Ge2SSe, sheet, -2% biaxial strain in its plane; PBEsol; harmonic average of the effective mass of holes over crystal directions 0.115 m_e; energy relative to the unstrained structure 7.807 meV per atom; mean in-plane 2D stress (positive = tensile) -1.621 N/m
GaAl2P2As (Cm); PBEsol; harmonic average of the effective mass of holes over crystal directions 0.253 m_e
Li2InFeO4 (F222); PBE (remark: doubtful); harmonic average of the effective mass of holes over crystal directions 1.449 m_e
ordered BaZr0.5Ti0.5O3 (Amm2), +2% biaxial strain parallel to (001); PBE; harmonic average of the effective mass of holes over crystal directions 1.303 m_e; energy relative to the unstrained structure 10.05 meV per atom; ⟨σ∥⟩ (tension positive) 5.282 GPa
ordered Hf0.25Ti0.75O2 (Cm), (100) biaxial strain, ε∥ = -1.5%, ε⊥ = 0; PW91 (remark: doubtful); harmonic average of the effective mass of holes over crystal directions 4.445 m_e
Ga2AlSb3 (Imm2); PBE; harmonic average of the effective mass of holes over crystal directions 0.081 m_e
LiMg6GaO8 (P4/mmm), uniaxial strain ε = -2% along [110]; PBE (remark: doubtful); harmonic average of the effective mass of holes over crystal directions 1.319 m_e
cubic calcium hafnium oxide, P = 9 GPa; PBE (remark: doubtful); harmonic average of the effective mass of holes over crystal directions 1.264 m_e
ordered Si0.5Ge0.5 (P-3m1); LDA; harmonic average of the effective mass of holes over crystal directions 0.199 m_e
ordered Na0.5Li0.5Se (P63/mmc), fixed NaLiS2 cell; r²SCAN; harmonic average of the effective mass of holes over crystal directions 0.597 m_e
In2GaSe3, 2D sheet, uniaxial strain εxx = -1%, x ∥ shortest lattice vector; WC; harmonic average of the effective mass of holes over crystal directions 3.219 m_e
alpha-SnCN2H5I3 (Amm2); PBEsol+D3(BJ); harmonic average of the effective mass of holes over crystal directions 0.097 m_e
Ca2Mg4AsBi3 (P3m1); r²SCAN; harmonic average of the effective mass of holes over crystal directions 0.191 m_e
ordered LaCl1.5Br1.5 (Pm), applied [010]–[001] shear of +5.4%; PBEsol; harmonic average of the effective mass of holes over crystal directions 0.824 m_e; energy relative to the unstrained structure 6.464 meV per atom; stress in shear 1.372 GPa
half-Heusler LiCdP; r2SCAN+rVV10; harmonic average of the effective mass of holes over crystal directions 0.202 m_e
ordered Ba0.5Sr0.5HfO3 (P4/mmm); PBEsol (remark: doubtful); harmonic average of the effective mass of holes over crystal directions 1.191 m_e
gadolinium scandium oxide (Pnma), uniaxial strain ε = +1.6% along [010]; PBEsol; harmonic average of the effective mass of holes over crystal directions 1.041 m_e; largest atomic spin magnetic moment 6.782 Bohr magnetons; energy relative to the unstrained structure 1.513 meV per atom; stress along the uniaxial loading direction (positive for tension) 2.632 GPa
InGaS2, sheet; PBE (remark: doubtful); harmonic average of the effective mass of holes over crystal directions 3.698 m_e
ordered Y3Sc0.5Ga0.5N4 (R-3m); LDA (VWN) (remark: doubtful: the gap is so narrow that the bands may be inverted); harmonic average of the effective mass of holes over crystal directions 0.452 m_e
CdCl2-type nickelous iodide; r²SCAN (remark: not the ground state); harmonic average of the effective mass of holes over crystal directions 0.829 m_e; largest atomic spin magnetic moment 1.373 Bohr magnetons [expt.: ordered moment = 1.6 μB (for Ni, at 4.2 K)]
SrCaTi2O6 (I-42m), +3% shear strain between [100] and [001]; PBEsol (remark: doubtful); harmonic average of the effective mass of holes over crystal directions 2.218 m_e
AlPb2TaO6 (Fm-3m), fixed ScPb2TaO6 cell; r²SCAN (remark: doubtful); harmonic average of the effective mass of holes over crystal directions 0.801 m_e
potassium aluminium tetrafluoride (I-4m2), fixed KGaF4 cell; r²SCAN (remark: doubtful); harmonic average of the effective mass of holes over crystal directions 3.947 m_e
ordered Hf0.25Zr0.75O2 (Cmmm); optB88-vdW (remark: doubtful); harmonic average of the effective mass of holes over crystal directions 0.723 m_e
rock-salt strontium monoselenide; PBE; harmonic average of the effective mass of holes over crystal directions 0.433 m_e
TaNbO5 (Pmm2), uniaxial strain ε = -1% along [001]; PBE; harmonic average of the effective mass of holes over crystal directions 1.849 m_e; energy relative to the unstrained structure 1.232 meV per atom; stress along the uniaxial loading direction (positive for tension) -2.659 GPa
ordered W0.5Mo0.5STe (Cm), -0.75% biaxial strain parallel to (100); r2SCAN+D3(BJ); harmonic average of the effective mass of holes over crystal directions 1.534 m_e; energy relative to the unstrained structure 1.600 meV per atom; ⟨σ∥⟩ (tension positive) -1.463 GPa
NbVO5 (Cm), -2.4% biaxial strain parallel to (001); r²SCAN (remark: doubtful); harmonic average of the effective mass of holes over crystal directions 2.120 m_e; energy relative to the unstrained structure 15.04 meV per atom
ordered Cd0.75Zn0.25Te0.5Se0.5 (Cmm2), +0.5% biaxial strain parallel to (010); PBEsol; harmonic average of the effective mass of holes over crystal directions 0.106 m_e
ordered K0.5Li0.5HTe (Pm), uniaxial strain ε = +0.8% along [001]; PBE; harmonic average of the effective mass of holes over crystal directions 0.820 m_e; energy relative to the unstrained structure 0.055 meV per atom; stress along the uniaxial loading direction (positive for tension) 0.119 GPa
ordered Ge0.5Si0.5O2 (Fmmm), P = 12 GPa; GLLB-SC (remark: doubtful); harmonic average of the effective mass of holes over crystal directions 2.598 m_e
MgZn2O3 (Imm2), P = 20 GPa; r²SCAN; harmonic average of the effective mass of holes over crystal directions 0.841 m_e